FeCo₅O₈ (space group #166)
functional: PBE+U
formation energy from the elements: -1.4 eV/atom

kochkarite (PbBi₄Te₇), +1.6% uniaxial strain along [11-20]
functional: PBE+D3(BJ)
theoretical band-gap energy: 0.3 eV
observed: unstrained PbBi4Te7 (P-3m1): band gap = 0.2 eV

ScCu2GaO4 (space group P-3m1)
functional: PBE+U+D3(BJ)-ATM
average volume per atom: 12 Å³ per atom

Ba₂VOF₆ (space group #9)
functional: r²SCAN
magnetization M: 0.1 Bohr magnetons per atom

tetragonal YOCl
functional: r2SCAN+rVV10
average electron effective mass: 0.52 m_e

Pt4GeSi (space group P-6m2), at 2.5 GPa
functional: WC
density of states N(E) averaged over approximately EF ± 0.2 eV: 0.461 states/eV per atom

NbFeSb (space group F-43m)
functional: GGA-PBEsol
formation energy from the elements: -0.4 eV/atom

4H-SiC (space group P63mc), started as P63mc (form 1)
functional: GGA-PBEsol
remark: doubtful: it includes the strain energy of another functional's geometry
formation energy from the elements: -0.3 eV/atom
observed: formation enthalpy = -66.6 kJ/mol (4H)

IrP₄ (space group #71)
functional: DFT-LDA
remark: without LO-TO splitting
highest optical phonon frequency at Γ: 333 cm⁻¹

tausonite (SrTiO₃), -1% uniaxial strain along [001]
functional: LAK
theoretical band-gap energy: 2.4 eV
observed: unstrained SrTiO3 (Pm-3m): band gap = 3.2 eV (powder, photoelectrochemical photocurrent spectrum)

Sb2O2BrI (space group P4mm)
functional: MACE-MPA-0+D3(BJ) (machine-learned potential)
remark: without LO-TO splitting
highest optical phonon frequency at Γ: 433 cm⁻¹

TiSi₃O₈ (space group #156), +1.2% uniaxial strain along [1-100]
functional: MACE-MPA-0 (machine-learned potential)
energy relative to the unstrained structure: -8.959 meV atom⁻¹
tension-positive uniaxial stress: 3.655 GPa

Mg₂HfSiO₆ (space group #146)
functional: r²SCAN
remark: doubtful
hole effective mass mh* harmonically averaged over directions: 3.056 m_e

gray tin (Sn)
functional: MACE-MPA-0 (machine-learned potential)
average volume per atom: 36 Å³ per atom
observed: volume = 34.19 Å³/atom (diffraction)

wurtzite SiGe (space group P63mc)
functional: DFT-LDA
Hill shear modulus: 62.16 GPa
Hill-averaged Young's modulus: 150.3 GPa
C11: 179.4 GPa
C12: 46.50 GPa
C13: 29.32 GPa

LaVO₃ (space group #167), +1.5% shear strain between [11-20] and [1-100]
functional: GGA-PBEsol
remark: doubtful: the cell may not be fully relaxed
mean nearest-neighbor separation: 2.057 Å
shortest bond length from V to its first coordination sphere: 1.966 Å
longest V–neighbour distance in the first coordination sphere: 1.983 Å

ZrOTe (space group #119)
functional: RPBE
remark: doubtful
density of states N(E) averaged over approximately EF ± 0.2 eV: 0.160 states/eV per atom

SiSe2 (space group P6222)
functional: DFT-LDA
average volume per atom: 30 Å³ per atom
observed: SiSe2 (Ibam): volume = 28.25 Å³/atom (diffraction)

Sn2Sb2O7 (space group P21/c)
functional: mBJ
remark: doubtful
average electron effective mass: 1.78 m_e

cubic antiperovskite Ba3NSb (space group Pm-3m)
functional: GGA-PBE
average volume per atom: 34 Å³ per atom

WMoS4 (space group R3m), -1.2% biaxial strain in the (0001) plane
functional: DFT-LDA
average electron effective mass: 0.52 m_e

GaVC2 (space group R3m)
functional: MACE-MPA-0 (machine-learned potential)
formation energy from the elements: 0.3 eV/atom

γ-CuTi-type TiAg, -0.8% biaxial strain in the (110) plane
functional: MACE-MPA-0 (machine-learned potential)
energy relative to the unstrained structure: 0.657 meV atom⁻¹
average in-plane stress (σxx + σyy)/2 (tensile > 0): -0.779 GPa

SnSSe (space group #5), C2 order
functional: MACE-MPA-0 (machine-learned potential)
formation energy from the elements: -0.3 eV/atom

BeMgO₂ (space group #156)
functional: SevenNet-0 (machine-learned potential)
average volume per atom: 10 Å³ per atom

KBSi₂O₆ (space group #19), +3% uniaxial strain along [001], other dimensions held
functional: r²SCAN
energy relative to the unstrained structure: 5.335 meV atom⁻¹
tension-positive uniaxial stress: 4.667 GPa

CuHg₃ (space group #221)
functional: GGA-PBEsol
density of states N(E) averaged over approximately EF ± 0.2 eV: 0.336 states/eV per atom
⟨vF⟩: 10.98 10⁵ m/s

beta-Ge₃N₄ (space group #176)
functional: r²SCAN
remark: doubtful: it includes the strain energy of another functional's geometry
formation energy from the elements: -0.2 eV/atom
observed: Ge3N4 (phase not stated): formation enthalpy = -61.9 kJ/mol (298 K)

Rb₂MnSe₂ (space group #72), +1.8% shear strain between [010] and [100]
functional: DFT-LDA
largest local magnetic moment (spin contribution): 4.624 μB

LaSbIn2O6 (space group P-3m1), at 1.5 GPa
functional: HSE06@PBE
theoretical smallest valence-to-conduction band gap at the same k-point: 3.430 eV

PdTe2 (space group P-3m1), at 1.5 GPa
functional: GGA-PBE
volumetric strain: -2.570 %

LaLuO₃ (space group #62), at 4 GPa
functional: GGA-PBEsol
mass density: 8.552 g/cc
mean nearest-neighbor separation: 2.212 Å
minimum nearest-neighbour distance for Lu: 2.175 Å